First-principles data

Crystal & Symmetry & System & Theory & Remark & Result & measured \\
\hline
NiAu₂Ag & #8 & - & HISS & - & volume 15.8 Å³ per atom & - \\
La2S2Se & Immm & - & HSEsol & - & theoretical smallest valence-to-conduction band gap at the same k-point 3.007 eV & - \\
RbK₂NaBr₄ & #10 & +3% biaxial strain parallel to (001), zero out-of-plane strain & HSE06+BSE & - & n(589 nm) with excitonic effects 1.816 & - \\
K₂CaZrS₄ & #10 & - & r²SCAN & - & theoretical smallest valence-to-conduction band gap at the same k-point 1.487 eV & - \\
Ga₃AlP₂Bi₂ & #160 & - & r²SCAN & - & mass density 5.741 g/cm^3; nearest-neighbor distance averaged over all atoms 2.488 angstrom; a-axis length 4.176 angstrom; lattice parameter c 41.15 angstrom; ⟨d⟩ from the Bi site to its 4 NNs 2.668 angstrom & - \\
BaRuCuGe₂ & #119 & - & revTPSS & - & near-Fermi-level density of states (DOS, window half-width ≈ 0.2 eV) 0.592 states/eV per atom & - \\
KSrBiI₆ & #149 & - & PBEsol & - & C33 9.97 GPa; C44 3.42 GPa; Poisson's ratio (Voigt–Reuss–Hill average) 0.360; aggregate compressional wave velocity V_P 1.785 km s⁻¹; S-wave velocity of the polycrystalline material 0.835 km s⁻¹; elastic Debye temperature θ_D 77.61 K & - \\
TaRuRhGa & #216 & fixed ZrRuRhGa cell & PET-OMat-S (machine-learned potential) & without LO-TO splitting & top zone-centre optical mode 162 cm-1 & - \\
BaSrTa₂N₂Se₄ & #107 & - & PBEsol & - & volume 21.6 Å³ per atom & - \\
SrCdAsI & R-3m & +2% biaxial strain in the (0001) plane, other dimensions held & r²SCAN+D3(BJ) & - & ΔE vs. the undeformed cell 6.216 meV per atom; mean biaxial stress (tension positive) 1.465 GPa & - \\
GaAl₃PAs₃ & #8 & biaxial ε_∥ = -1%, (010) plane & GFN1-xTB (tight binding) & - & ΔE vs. the undeformed cell 1.710 meV per atom; mean biaxial stress (tension positive) -1.253 GPa & - \\
ZrVNbN₃ & #156 & - & r²SCAN & - & lowest zone-center optical phonon frequency (negative if imaginary) 122.9 cm-1 & - \\
In2SnTeO8 & Cmmm & - & r²SCAN & - & conduction-band effective mass 0.22 m_0 & - \\
In5As4Sb & I-4 & - & rMGGAC & - & theoretical energy gap 1.06 eV & - \\
Ta3ZrW2 & P4/mmm & on the lattice of Ta3NbW2 & r²SCAN & - & near-Fermi-level density of states (DOS, window half-width ≈ 0.2 eV) 0.905 states/eV per atom & - \\
Heusler FeCo2Ge & Fm-3m & - & PBEsol+SOC & - & net spin moment 1.37 μB per atom & saturation moment per atom 1.498 μB (polycrystal, saturation magnetization) \\
GaAl₂P₃ & #31 & - & HSE06 & - & theoretical smallest valence-to-conduction band gap at the same k-point 2.217 eV & - \\
NaCdP & #216 & - & PET-MAD-S 1.6 (machine-learned potential) & - & ΔH_f -0.43 eV per atom & - \\
TaNb₃C₂Se₄ & #8 & - & LDA & - & near-Fermi-level density of states (DOS, window half-width ≈ 0.4 eV) 0.239 states/eV per atom & - \\
Pt (platinum) & - & - & PBEsol & - & ρ(300 K) 7.7 μΩ·cm & resistivity 10.6 μΩ cm (bulk) \\
CuAl₃P₂Se₂ & #115 & +2% biaxial strain parallel to (001), zero out-of-plane strain & r²SCAN & doubtful & static k value 9.5 & - \\
RbAgMg2Sb2 & P4mm & - & PBEsol & doubtful: the cell and its end members may not have kept one structure & mixing energy relative to RbMgSb and AgMgSb in the P4/nmm structure 56.55 meV per atom & - \\
SrGeSe₂ & #8 & - & vdW-DF-C09 & - & ΔH_f -1.26 eV per atom & - \\
Ti₄AlSiC₂ & #187 & - & r²SCAN & - & ρ_ph(300 K) in the ab plane 16.71 μΩ·cm; phonon-limited electrical resistivity ρ_c at 300 K 29.15 μΩ·cm; λ_ep 0.249; electron mean free path λ (300 K) 9.393 nm & - \\
K2AuAgS2 & C2/m & - & PBEsol & doubtful & harmonic average of the effective mass of holes over crystal directions 0.392 m_0 & - \\
Au₂ZnGeTe₄ & #121 & - & PBEsol & without LO-TO splitting & top zone-centre optical mode 204 cm-1 & - \\
Hf₃TaC & #221 & - & HSE06 & - & near-Fermi-level density of states (DOS, window half-width ≈ 0.2 eV) 0.955 states/eV per atom; polycrystalline shear modulus in the Voigt-Reuss-Hill approximation 85.54 GPa; E_Hill 218.4 GPa; C11 275.9 GPa; C12 106.4 GPa; C44 86.05 GPa & - \\
PdPt₃Ag₄ & #21 & - & PBEsol & - & aggregate compressional wave velocity V_P 4.160 km s⁻¹; S-wave velocity of the polycrystalline material 1.931 km s⁻¹; elastic Debye temperature θ_D 258.9 K & - \\
HfZrW2Ge2 & I4mm & on the lattice of HfZrV2Ge2 & r²SCAN & - & near-Fermi-level density of states (DOS, window half-width ≈ 0.2 eV) 0.384 states/eV per atom & - \\
Ba₂IrNiO₆ & #225 & biaxial ε_∥ = +3%, (001) plane & PBEsol & - & lowest zone-center optical phonon frequency (negative if imaginary) 90.86 cm-1 & - \\
SrPtAl2Si & I4mm & - & PBEsol & - & ab-plane ρ × λ 12.74 10⁻¹⁶ Ω m²; out-of-plane (c-axis) ρλ product 18.35 10⁻¹⁶ Ω m²; Poisson's ratio (Voigt–Reuss–Hill average) 0.273; aggregate compressional wave velocity V_P 5.037 km s⁻¹; S-wave velocity of the polycrystalline material 2.814 km s⁻¹; elastic Debye temperature θ_D 347.6 K & - \\
PbSi₅C₆ & #25 & - & r²SCAN & - & volume 11.4 Å³ per atom & - \\